Computed values

| Compound | Symmetry | Case | Functional | Remark | Result | experiment |
|---|---|---|---|---|---|---|
| rhombohedral Co₆W₇ | R3̄m, no. 166 | (101̄0)-plane biaxial strain: +2.4% | DFT-PBEsol | - | volume per atom 13.2 Å3/atom | - |
| rhombohedral AsLa₄Se₃ | R3̄m, no. 166 | - | DFT-PBEsol | - | formation energy -1.93 eV per atom | - |
| CsHg | Pm-3m | - | DFT-r2SCAN | - | formation energy -0.20 eV per atom | - |
| BeSe2 | P63/mmc | at 2 GPa | DFT-HSE06 | - | volume per atom 18.3 Å3/atom | - |
| tetragonal C₂CaFe₂ | I4/mmm, no. 139 | pressurized to 4 GPa | DFT-PBEsol | - | volume per atom 11.3 Å3/atom | - |
| orthorhombic indium monosulfide | Pnnm, no. 58 | - | TASK | - | directionally averaged hole effective mass (harmonic mean) 0.399 m₀ | - |
| tetragonal Ni₃P₂ | P4̄m2, no. 115 | - | r²SCAN+rVV10 | - | volume per atom 11.9 Å3/atom | - |
| monoclinic neptunium disilicide (NpSi₂) | C2/c, no. 15 | +3.6% uniaxial deformation along [010] | DFT-HSE06 | - | magnetization M 0.00 μB per atom | - |
| rhombohedral O₃VZn | R3̄, no. 148 | - | DFT-r2SCAN | - | volume per atom 10.1 Å3/atom | - |
| trigonal AgAl₆CuNi₂ | P3m1, no. 156 | +4.5% shear, axes [0001] and [112̄0] | DFT-PBEsol | - | density of states within about 0.2 eV of the Fermi energy 0.213 states/eV per atom; elastic strain energy 6.913 meV atom⁻¹; shearing stress 3.411 GPa | - |
| trigonal Hf₅SSe₄Te₅ | P3m1, no. 156 | - | DFT (LDA) | - | density of states within about 0.4 eV of the Fermi energy 0.256 states/eV per atom | - |
| hexagonal B₂Nb₄SeTi | P6̄m2, no. 187 | - | MACE-MPA-0 (machine-learned potential) | - | formation energy -0.44 eV per atom | - |
| orthorhombic CaCd₃O₄ | Cmmm, no. 65 | - | DFT-r2SCAN | - | unit-cell parameter a 6.675 Å; cell parameter along the b axis 9.470 Å; cell length c 3.371 Å; mass density 6.878 g/cm^3; mean nearest-neighbor separation 2.364 Å | - |
| tetragonal Ba₂CuO₆Os | I4/m, no. 87 | (001)-plane biaxial strain: -3% | SevenNet-l3i5 (machine-learned potential) | - | volume per atom 14.2 Å3/atom | - |
| tetragonal In₃Ru | P4₂/mnm, no. 136 | (110)-plane biaxial strain: +3% | PBEsol+DMFT | - | calculated energy band gap 0.00 eV | - |
| tetragonal GeP₄PbZn₂ | I4̄, no. 82 | - | SevenNet-0 (machine-learned potential) | - | softest optical mode frequency at q = 0 (negative if unstable) 59.62 cm⁻¹ | - |
| PuGa2 | P6/mmm | - | DFT-PBEsol | - | magnetization M 1.87 μB per atom | - |
| bcc niobium metal | - | (110)-plane biaxial strain: +1.6% | optB88-vdW | - | volume per atom 18.3 Å3/atom | unstrained Nb (Im-3m): volume 17.98 Å³/atom (diffraction) |
| rhombohedral Cl₆PtSr | R3̄m, no. 166 | - | r²SCAN+D3(BJ) | - | volume per atom 25.6 Å3/atom | - |
| tetragonal Ga₇N₅P₂ | I4̄m2, no. 119 | - | vdW-DF2 | - | density of states within about 0.4 eV of the Fermi energy 0.073 states/eV per atom | - |
| AgAu2Fe4 | Cmmm | - | DFT-PBEsol | - | volume per atom 14.1 Å3/atom | - |
| orthorhombic zinc metagermanate (ZnGeO₃) | Amm2, no. 38 | - | DFT-HSE06 | - | calculated energy band gap 3.37 eV | - |
| orthorhombic Ag₄Be₂GeS₈Si | Amm2, no. 38 | - | DFT-r2SCAN | - | mass density 4.315 g/cm^3; mean nearest-neighbor separation 2.246 Å; unit-cell parameter a 7.113 Å; cell parameter along the b axis 7.110 Å; cell length c 12.28 Å; mean distance between the sulfur site and the 4 closest atoms 2.360 Å | - |
| tetragonal AuMgZr | P4/nmm, no. 129 | - | DFT-PBEsol | - | elastic stiffness coefficient c33 77.12 GPa; elastic stiffness coefficient c44 65.75 GPa; ν_VRH 0.271; polycrystalline longitudinal elastic wave velocity v_l 3.843 km s⁻¹; isotropic aggregate V_S 2.155 km s⁻¹; Debye temperature from elastic wave velocities 264.2 K | - |
| orthorhombic GaInN₅Sc₃ | Imm2, no. 44 | (001)-plane biaxial strain: -3% | DFT-PBEsol | - | directionally averaged hole effective mass (harmonic mean) 0.449 m₀; elastic strain energy 29.89 meV atom⁻¹; avg. in-plane stress (+ = tension) -14.61 GPa | - |
| Nb2Mo5 | C2/m | +1.5% biaxial strain in the (001) plane | DFT-HSE06 | - | calculated energy band gap 0.00 eV | - |
| orthorhombic Ag₄Be₂GeSe₈Si | Amm2, no. 38 | - | PET-MAD-S 1.6 (machine-learned potential) | - | softest optical mode frequency at q = 0 (negative if unstable) 29.48 cm⁻¹ | - |
| YScTl2Te4 | P2/m | - | DFT-PBEsol | - | bulk modulus B 37 GPa | - |
| Ca4CdSn2 | R-3m | - | DFT (LDA) | - | volume per atom 28.8 Å3/atom | - |
| cubic uranium trisilicide (USi₃) | Pm3̄m, no. 221 | (001)-plane biaxial strain: +1.5% | DFT-HSE06 | doubtful: the cells may be in different spin or electronic states, so their differences needn't come from the stated change; without LO-TO splitting | ω_max(Γ) 323 cm⁻¹ | - |
| orthorhombic AuMg₄Rh | Cmmm, no. 65 | - | DFT-r2SCAN | - | volume per atom 17.7 Å3/atom | - |
| tetragonal Al₄CoCu₃ | P4/mmm, no. 123 | - | vdW-DF-cx | - | density of states within about 0.2 eV of the Fermi energy 0.336 states/eV per atom; near-E_F spin polarization -10.58 %; largest on-site spin moment 0.229 Bohr magnetons | - |